PBEsol gives ordered Mo$_{0.5}$W$_{0.5}$B$_{2}$ [R-3m] (superlattice, 2/2 stacking) a cell volume per atom of 9.0 Å³ per atom.
MACE-MPA-0 (machine-learned potential) predicts that Ni$_{4}$ZrHfSi$_{4}$ [Cmme] (superlattice, 2/2 stacking) has a cell volume per atom of 13.7 Å³ per atom.
HSE06 gives Pt$_{2}$Ge$_{2}$TeSe [P2$_{1}$] (superlattice, 2/2 stacking) a cell volume per atom of 19.4 Å³ per atom.
r2SCAN gives Cu$_{2}$YLiP$_{2}$ [P-3m1] a cell volume per atom of 15.0 Å³ per atom.
HSE06 gives Al$_{2}$Se$_{3}$ [Imm2] a cell volume per atom of 25.5 Å³ per atom. In experiments on Al2Se3 (Cc), the volume is 24.63 Å³/atom (diffraction).
PET-OMat-S (machine-learned potential) predicts that cubic Al$_{3}$Ti has a cell volume per atom of 15.8 Å³ per atom.
PET-MAD-S 1.6 (machine-learned potential) predicts that Ga$_{6}$Ba$_{2}$SiGe [Aem2] (superlattice, 2/2 stacking) has a cell volume per atom of 22.2 Å³ per atom.
r2SCAN gives SbTeSe [C2/m] a cell volume per atom of 34.1 Å³ per atom.
PBEsol gives KAgBr2 [Pmmm] (3 + 3 superlattice) a cell volume per atom of 28.3 Å³ per atom.
PET-MAD-S 1.6 (machine-learned potential) gives PbSeS [P4/nbm] (2 + 2 superlattice) a cell volume per atom of 25.7 Å³ per atom.
PBEsol gives AlTe [Fm-3m] a cell volume per atom of 24.2 Å³ per atom.
HSE12s predicts that AlCuSrN [P4/nmm] has a cell volume per atom of 17.4 Å³ per atom.
PET-OMat-S (machine-learned potential) predicts that ZnMgC [P4/nmm] (superlattice, 3/3 stacking) has a cell volume per atom of 12.6 Å³ per atom.
SevenNet-0 (machine-learned potential) gives LaCN$_{2}$Cl [P2$_{1}$/m] a cell volume per atom of 16.3 Å³ per atom. As measured, LaCN2Cl (P21/m) has a volume of 15.92 Å³/atom (diffraction).
HSE06 gives D022 Al$_{3}$Nb [I4/mmm] a cell volume per atom of 15.7 Å³ per atom.
PET-OMAD-S (machine-learned potential) predicts that CdTi2C [R-3m] has a cell volume per atom of 14.5 Å³ per atom.
PBEsol gives Zn$_{2}$NaCsAsP [Pm] (superlattice, 2/2 stacking) a cell volume per atom of 24.5 Å³ per atom.
MACE-MPA-0 (machine-learned potential) predicts that Pd$_{2}$Ni$_{2}$GeSi [P4/mmm] (superlattice, 2/2 stacking) has a cell volume per atom of 14.7 Å³ per atom.
MACE-MPA-0 (machine-learned potential) predicts that VCaSrO$_{3}$ [P2/m] (superlattice, 1/1 stacking) (remark: not the ground state) has a cell volume per atom of 13.8 Å³ per atom.
AM05 gives CuNiLaNaAs$_{2}$ [P-6m2] (superlattice, 2/2 stacking) a cell volume per atom of 20.0 Å³ per atom.
HSE06 gives BiLi$_{2}$Sr$_{2}$SbTe$_{6}$ [Pm] (superlattice, 1/1 stacking) a cell volume per atom of 32.4 Å³ per atom.
PET-OMAD-S (machine-learned potential) predicts that PtYGe$_{2}$ [Cmcm] has a cell volume per atom of 19.1 Å³ per atom.
r2SCAN gives ordered Cd$_{0.5}$Hg$_{0.5}$P$_{2}$ [F222] a cell volume per atom of 22.5 Å³ per atom.
WC gives IrFeTi$_{2}$ [Fm-3m] a cell volume per atom of 13.8 Å³ per atom.
HSE06 gives rock-salt ZnO [Fm-3m] a cell volume per atom of 9.8 Å³ per atom. When ZnO (P63mc) is measured, the volume is 11.80 Å³/atom (diffraction).
PET-OMat-S (machine-learned potential) predicts that Pt2Mo-type Ni$_{2}$Mo has a cell volume per atom of 12.3 Å³ per atom.
SevenNet-l3i5 (machine-learned potential) gives ordered Sn$_{0.5}$Si$_{0.5}$O$_{2}$ [Cmmm] a cell volume per atom of 10.1 Å³ per atom.
r2SCAN predicts that CuNi$_{3}$Ca$_{2}$Si$_{2}$ [P3m1] has a cell volume per atom of 17.0 Å³ per atom.
SOGGA predicts that AgCuBa$_{2}$Sb$_{2}$ [P-6m2] (superlattice, 1/1 stacking) has a cell volume per atom of 28.9 Å³ per atom.
r2SCAN gives MoNiAs$_{2}$ [P6$_{3}$/mmc] a cell volume per atom of 15.2 Å³ per atom.
BEEF-vdW predicts that GaTi$_{2}$O [P6$_{3}$/mmc] has a cell volume per atom of 13.1 Å³ per atom.
r2SCAN predicts that Mg2Cd4S4TeSe [Cm] has a cell volume per atom of 26.6 Å³ per atom.